antifluorite disodium telluride
functional: PBE+D3(BJ)
directionally averaged hole effective mass (harmonic mean): 0.650 mₑ

delta′-niobium(III) nitride (P63/mmc)
functional: DFT (PBEsol)
lowest optical phonon frequency at Γ (imaginary shown as negative): 178.2 1/cm
phonon-limited in-plane resistivity ρab at 300 K: 15.88 μΩ·cm
c-axis electron-phonon resistivity at 300 K: 12.99 μΩ·cm
electron-phonon coupling parameter: 0.187
electron mean free path at 300 K: 15.46 nm
observed: NbN (fcc, Fm-3m): resistivity 78 μΩ cm; NbN (phase not stated): resistivity 58 μΩ cm, electron–phonon coupling constant 0.95 (femtosecond pump-probe reflectivity)

cubic boron monophosphide
functional: hybrid DFT (HSE06)
calculated minimum vertical band gap: 4.358 eV
observed: BP (F-43m): smallest direct gap 4.25 eV (film, photo- and electroreflectance)

zinc-blende beryllium selenide, at 12 GPa
functional: DFT (PBEsol)
lattice thermal conductivity at 300 K, averaged over x, y and z: 143.4 W m-1 K-1
Tr(κL)/3 at 300 K with zero isotopic mass variance: 267.1 W m-1 K-1